DFT results

At the LDA level, tetragonal Sc2Ba2O5 (No. 123) (at 3 GPa) shows a volume per atom of 14.6 Å3/atom.
At the TM level, TaB (Cmcm) (+1.6% biaxial strain in the (001) plane) shows a volume per atom of 11.4 Å3/atom. Experimentally, unstrained TaB (Cmcm) has a volume of 11.21 Å³/atom (diffraction).
According to PET-OMat-S (machine-learned potential), L21 AlCu2Ti (+1.5% uniaxial strain along [110]) has a volume per atom of 13.7 Å3/atom. Experiment gives unstrained AlCu2Ti (Fm-3m) a volume of 13.66 Å³/atom (diffraction).
According to LDA, cubic InAuPdTi (No. 216) (on the lattice of TiPdCuIn) has an average DOS within approximately ±0.2 eV of the Fermi level of 0.518 states/eV per atom and a Fermi velocity averaged over the Fermi surface of 4.395 10⁵ m/s.
At the r2SCAN+D3(BJ) level, 2H-WS2 (P63/mmc) (-1% uniaxial strain along [1-100]) shows an E_strain of 1.439 meV atom⁻¹ and a uniaxial stress σ (positive in tension) of -2.499 GPa.
At the sX-LDA level, CuF3 (P6322) (-2% biaxial strain in the (10-10) plane) shows a theoretical smallest direct gap of 0.395 eV.
According to r2SCAN, MgCd3F8 (Immm) has a volume per atom of 14.1 Å3/atom.
According to HSE06, orthorhombic Al6P5As (No. 25) has a theoretical smallest direct gap of 2.139 eV.
At the r2SCAN level, orthorhombic MgCa2Te2S (No. 71) shows a mean clamped-ion dielectric constant of 5.762 and an orientationally averaged refractive index in the long-wavelength limit of 2.400.
According to PBEsol0, monoclinic GeSe2O6 (No. 14) (+0.5% biaxial strain in the (100) plane) has a theoretical band gap of 6.50 eV. Experiment gives unstrained GeSe2O6 (P21/c) a band gap of 5.27 eV (powder, optical diffuse reflectance).
According to PBEsol, CaZr2Ag2 (I4/mmm) (on the lattice of CaZr2Pt2) has a theoretical band gap of 0.00 eV.
According to HSE06, Ga3B4P7 (I-4m2) (at 6 GPa) (remark: without LO-TO splitting) has a highest phonon wavenumber at q = 0 (without LO–TO splitting) of 768 cm-1.
According to RS-DDH, tetragonal SnMnLi2Se4 (No. 82) has a largest local magnetic moment (spin contribution) of 4.512 μ_B.
At the rVV10 level, 1T-zirconium(IV) telluride (+3% uniaxial strain along [11-20]) (remark: without LO-TO splitting) shows a highest phonon wavenumber at q = 0 (without LO–TO splitting) of 199 cm-1.
According to PBEsol, γ-magnesium orthogermanate (at 6 GPa) has a lowest zone-center optical phonon frequency (negative if imaginary) of 210.3 cm-1, a κl,avg (300 K) of 42.32 W/(m·K) and an isotropic average of the lattice thermal conductivity tensor at 300 K in the absence of isotopic disorder of 44.59 W/(m·K).
According to r2SCAN+D3(BJ), orthorhombic Al2Te5 (No. 36) (+2% biaxial strain in the (001) plane, other dimensions held) has a lowest zone-center optical phonon frequency (negative if imaginary) of 15.61 cm-1.
At the PBEsol level, tetragonal SrCd4O5 (No. 87) shows a theoretical band gap of 0.34 eV.
At the TM level, tetragonal Cu2IrFe (No. 99) (remark: not the ground state) shows a magnetic moment per atom of 0.65 μB per atom.
At the r2SCAN level, tetragonal MgCu2GeTe4 (No. 82) shows a bulk elastic modulus of 49 GPa.
According to SevenNet-0 (machine-learned potential), Hf2TiNbN (P4/mmm) has a volume per atom of 17.4 Å3/atom.
At the r2SCAN+SOC level, monoclinic Pb6S5 (No. 12) shows an E_f of -0.43 eV atom⁻¹.
According to HISS, tetragonal Mo7Ti (No. 123) (-3% biaxial strain in the (001) plane) has an E_strain of 52.01 meV atom⁻¹ and an average of the two in-plane principal stresses (tension taken as positive) of -18.57 GPa.
According to PET-OMAD-S (machine-learned potential), Na2MgTiTe4 (P2/m) has a bulk elastic modulus of 33 GPa.
According to HSE06, Cs3ClBr2 (Immm) has a cell parameter a of 5.118 Å, a unit-cell edge length b of 7.262 Å, a c of 15.38 Å, a density of 3.451 g/cc, a ⟨dNN⟩ of 3.589 Å and an average distance d_avg from Cs to the 6 nearest atoms of 3.626 Å.
According to rev-vdW-DF2, 1T-HfS2 (P-3m1) (-3% uniaxial strain along [11-20]) has a volume per atom of 21.5 Å3/atom.
At the LDA level, monoclinic Al2NP (No. 8) (-1% uniaxial strain along [100]) (remark: doubtful: the gap is so narrow that the bands may be crossed or inverted) shows a theoretical smallest direct gap of 0.172 eV.
According to HSE06, monoclinic CuCsF5 (No. 12) (on the lattice of CsAgF5) has a lowest zone-center optical phonon frequency (negative if imaginary) of 24.79 cm-1.
According to AM05, tetragonal RuPdCaGe2 (No. 119) has an average DOS within approximately ±0.4 eV of the Fermi level of 0.424 states/eV per atom.
At the BLYP level, monoclinic Ca2SrBa3F6 (No. 12) shows an E_f of -3.21 eV atom⁻¹.
According to r2SCAN, orthorhombic platinum monogermanide (+1.5% biaxial strain in the (100) plane, other dimensions held) has a ⟨dNN⟩ of 2.488 Å, a minimum distance from Ge to its nearest neighbors of 2.488 Å and a d_max from Ge to its first coordination shell of 2.713 Å.
At the SG4 level, tetragonal ScZn2LiSe4 (No. 121) shows a mean clamped-ion dielectric constant of 6.383, an orientationally averaged refractive index in the long-wavelength limit of 2.526 and an extraordinary minus ordinary refractive index of 0.071.
At the MACE-MPA-0 (machine-learned potential) level, monoclinic ordered HgSe0.75Te0.25 (No. 8) (on the lattice of Cd4Se3Te) (remark: without LO-TO splitting) shows a highest phonon wavenumber at q = 0 (without LO–TO splitting) of 149 cm-1.